Computed values

formula	space group	system	experiment	functional	result
Ga3 In1 Se4	Cm	+1.6% biaxial strain in the (100) plane, other dimensions held	-	r2SCAN+D3(BJ)	reciprocal of the direction-averaged inverse hole effective mass 0.261 m0; strain energy 4.421 meV atom⁻¹; mean biaxial stress (tension positive) 1.761 GPa
Hf3Zr2N5	R-3m	-1.5% biaxial strain in the (0001) plane	-	PBEsol	average DOS within approximately ±0.2 eV of the Fermi level 0.309 states/eV per atom; strain energy 8.301 meV atom⁻¹; mean biaxial stress (tension positive) -7.575 GPa
BaPbZr2O6	Cm	-1.5% biaxial strain in the (100) plane	-	PBEsol	m$_{e}$* 0.60 m0
Co8 Mo1 Nb1 Ta2	P3m1	-	-	r2SCAN	magnetic moment 1.3 μB per atom
Ca2NF	P-3m1	-	-	PBE	formation energy -2.0 eV per atom
Co1 Fe1	P$\bar{6}$m2	-	-	MACE-MPA-0 (machine-learned potential)	C$_{11}$ 149.2 GPa; C$_{12}$ 165.0 GPa; C$_{13}$ 74.32 GPa; C$_{33}$ 227.5 GPa; C$_{44}$ 24.97 GPa
Hf1 N1 Ti1	Cmmm	+2.4% uniaxial strain along [001]	-	PBEsol	average DOS within approximately ±0.2 eV of the Fermi level 0.467 states/eV per atom; strain energy 8.942 meV atom⁻¹; uniaxial stress (tension positive) 8.673 GPa
As	Cmce	-	-	SCAN	average DOS within approximately ±0.4 eV of the Fermi level 0.080 states/eV per atom
alpha-PbO2-type SnO$_{2}$	-	-	SnO2 (Pbcn): band gap 3.74 eV (film, optical transmission)	r2SCAN	theoretical band-gap energy 2.0 eV
HfGeO4	R-3m	-	-	r2SCAN	reciprocal of the direction-averaged inverse hole effective mass 0.959 m0
Hf1 O8 Ti2 Zr1	Imm2	+0.8% biaxial strain in the (001) plane	-	MACE-MPA-0 (machine-learned potential)	volume per atom 12 Å3/atom
Zn2PbSn	Pm	+1% biaxial strain in the (001) plane	-	LAK	average DOS within approximately ±0.2 eV of the Fermi level 0.364 states/eV per atom; Fermi-surface average of v$_{F}$ 11.75 10⁵ m/s
Pt1 S4 Sn1	P2/m	-0.5% biaxial strain in the (100) plane	-	PET-OMat-S+D3(BJ) (machine-learned potential)	strain energy 0.529 meV atom⁻¹; mean biaxial stress (tension positive) -0.877 GPa
Nb2 O8 Ta1 Ti1	Pm	+1.6% biaxial strain in the (010) plane	-	r2SCAN	average DOS within approximately ±0.4 eV of the Fermi level 0.451 states/eV per atom; strain energy 6.449 meV atom⁻¹; mean biaxial stress (tension positive) 5.920 GPa
As1 Nb1 P1 Ta1	Imm2	+0.8% biaxial strain in the (001) plane	-	PET-OMAD-S (machine-learned potential)	volume per atom 16 Å3/atom
Al2 As1 B2 N3	P3m1	-	-	PBE+D3(BJ)	average DOS within approximately ±0.2 eV of the Fermi level 0.077 states/eV per atom
Cd1 Ni1 Y4	F$\bar{4}$3m	-	-	PBE	volume per atom 26 Å3/atom
TiSi3O8	P-4m2	+2% uniaxial strain along [001]	-	PBEsol	strain energy 1.508 meV atom⁻¹; uniaxial stress (tension positive) 1.368 GPa
Hg1 S2 Zn1	P6$_{3}$mc	+2.4% uniaxial strain along [11-20], other dimensions held	-	HSE06@PBE	theoretical band-gap energy 1.3 eV
ZrNbN2	P-6	-	-	PBEsol	formation energy -1.5 eV per atom
Al1 O3 V1	R$\bar{3}$	-	-	revPBE	spin polarization near the Fermi level 100 %; largest atomic spin magnetic moment 1.761 Bohr magnetons
O5 Ti4	I4/m	-	-	LDA	theoretical band-gap energy 0.0 eV
NbTi2Si6	C222	-1.5% uniaxial strain along [010]	-	PET-OMAD-S (machine-learned potential)	volume per atom 14 Å3/atom
Mo2 S1 Se3	P3m1	+1.5% shear strain between [1-100] and [11-20]	-	GFN1-xTB (tight binding)	reciprocal of the direction-averaged inverse hole effective mass 1.255 m0; strain energy 0.680 meV atom⁻¹; shear component of the stress tensor 0.738 GPa